Calculated properties

Ba4SnCl10 in I4/m
functional: PET-MAD-S 1.6 (machine-learned potential)
remark: without LO-TO splitting
maximum zone-center phonon frequency (no LO-TO splitting): 195 cm⁻¹

CsCdCoH6 in P312, at a pressure of 9 GPa
functional: GGA-PBEsol
atomic volume: 11.1 Å³ per atom

PtAg3Cu4 in Pmm2
functional: r2SCAN meta-GGA
lattice parameter a: 3.849 Å
cell length b: 3.973 Å
lattice parameter c: 7.424 Å
theoretical density: 11.30 g cm⁻³
mean distance to the closest neighbouring atom: 2.631 Å
smallest first-neighbour distance of platinum: 2.611 Å

Pt8Li in I4/mmm
functional: PBEsol+SOC
electronic DOS in a window of about ±0.2 eV centered on the Fermi energy: 1.047 states/eV per atom

UPt in Cmcm, ε_biax = +3.6% in the (001) plane, all other strains zero
functional: GGA-PBEsol
remark: doubtful: a label or description may not fit the structure that was computed
lowest Γ-point phonon frequency excluding acoustic modes (imaginary reported as negative): 34.84 cm⁻¹

cubic perovskite CaZrO3
functional: HSE06 hybrid DFT
theoretical density: 4.312 g cm⁻³
mean distance to the closest neighbouring atom: 2.221 Å
lattice parameter a: 4.102 Å
average Zr-site bond length (6 nearest neighbors): 2.051 Å
measured: a = 4.02 Å (diffraction); CaZrO3 (perovskite type, Pnma): density 4.621 g/cm³ (X-ray cell volume)

β-TeO2 in Pbca, under uniaxial strain of +0.8% in the [001] direction
functional: r2SCAN+D3(BJ)
electron effective mass: 0.53 m_0

HfZrIr2Co2Cd2 in P-4m2, same cell size and shape as HfZrIr2Co2In2
functional: GGA-PBEsol
elastic tensor component C33: 211.3 GPa
elastic tensor component C44: 89.46 GPa
Hill-averaged Poisson ratio: 0.349
longitudinal wave velocity of the polycrystalline aggregate: 4.395 km s⁻¹
shear sound speed (polycrystalline): 2.115 km s⁻¹
θ_D^el: 281.1 K

Cd2HfTiO6 in R3, under uniaxial strain of +1.5% in the [0001] direction
functional: N12
electron effective mass: 1.25 m_0

LiYNiSn in F-43m
functional: MS0
calculated band gap E_g: 0.49 eV

Hg3Zn4Te7 in R3m, R3m ordering, 14% unlike pairs
functional: GW (G0W0 from r2SCAN)
calculated lowest direct bandgap: 0.643 eV

Zn6Se5Te in P-3m1
functional: r2SCAN meta-GGA
electronic DOS in a window of about ±0.4 eV centered on the Fermi energy: 0.164 states/eV per atom

Cu3NbS3Se in R3m
functional: DFT-LDA
remark: doubtful: it includes the strain energy of another functional's geometry
heat of formation: -0.61 eV atom⁻¹

Ca3Ga2O6 in R-3c
functional: SevenNet-0+D3(BJ) (machine-learned potential)
heat of formation: -2.43 eV atom⁻¹

Lu8O8H7F in R3m, at a pressure of 15 GPa
functional: PET-MAD-S 1.6+D3(BJ) (machine-learned potential)
atomic volume: 10.6 Å³ per atom

WMoRu2 in P4/mmm
functional: GGA-PBEsol
atomic volume: 14.5 Å³ per atom

ZrTiN2 in C2, (010) plane strained biaxially by -3%
functional: PET-MAD-S 1.6 (machine-learned potential)
atomic volume: 10.5 Å³ per atom

Na2CdGeS4 in Pmn2_1
functional: r2SCAN meta-GGA
theoretical density: 2.960 g cm⁻³
mean distance to the closest neighbouring atom: 2.368 Å
lattice parameter a: 7.834 Å
cell length b: 7.713 Å
lattice parameter c: 6.671 Å
average Na-site bond length (4 nearest neighbors): 2.730 Å

C40 TaSi2, (0001) plane strained biaxially by +1.5%
functional: GGA-PBEsol
atomic volume: 14.7 Å³ per atom
measured: unstrained TaSi2 (P6422): volume 14.47 Å³/atom (diffraction)

C13H16Ru in P-1
functional: PET-OMAD-S+D3(BJ) (machine-learned potential)
lowest Γ-point phonon frequency excluding acoustic modes (imaginary reported as negative): 35.29 cm⁻¹

Na3ReO4 in Imm2
functional: TASK
remark: doubtful
harmonic mean of the directional hole effective masses: 2.305 m_0

monoclinic ZrO2, shear strain of +3% between the [010] and [100] directions
functional: evGW@r2SCAN
calculated band gap E_g: 5.87 eV
measured: unstrained ZrO2 (P21/c): band gap 5.5 eV

Pb3Fe2O4Cl2 in I4/mmm
functional: BEEF-vdW
electronic DOS in a window of about ±0.4 eV centered on the Fermi energy: 0.429 states/eV per atom
spin polarization near the Fermi level: -76.99 %
maximum local spin moment: 3.341 μ_B

AuAlTe2 in I-42d
functional: GGA-PBEsol
atomic volume: 29.5 Å³ per atom

Au2TiF6 in P-31m
functional: GGA-PBEsol
heat of formation: -1.93 eV atom⁻¹

WC-type ZrSe
functional: PET-OMat-S (machine-learned potential)
bulk modulus K: 115 GPa

BeHg3S4 in P-43m, at a pressure of 1 GPa
functional: HSE06 hybrid DFT
lattice parameter a: 5.618 Å
theoretical density: 6.920 g cm⁻³
mean distance to the closest neighbouring atom: 2.288 Å
smallest first-neighbour distance of beryllium: 2.132 Å
longest center-to-vertex distance in the Be coordination polyhedron: 2.132 Å
relative volume variation: -1.433 %

C6H22Br4N2Sn in P-1, at a pressure of 1 GPa
functional: RS-DDH
calculated lowest direct bandgap: 6.570 eV

NpAl2 in Fd-3m
functional: r2SCAN meta-GGA
magnetization M: 1.45 μ_B/atom
measured: saturation moment per atom 0.533 μB (cubic, magnetization)

Ta2WMo6 in C2/m
functional: r2SCAN meta-GGA
atomic volume: 16.1 Å³ per atom

ZrTa2SnSe8 in P2/m, +2% uniaxial strain along [010]
functional: r2SCAN+rVV10
remark: doubtful: two programs disagree under rev-vdW-DF2
lattice parameter c: 9.069 Å
⟨ε_⊥⟩: -0.089 %

Ca2RuPtO6 in C2/m
functional: PET-OMat-S (machine-learned potential)
bulk modulus K: 150 GPa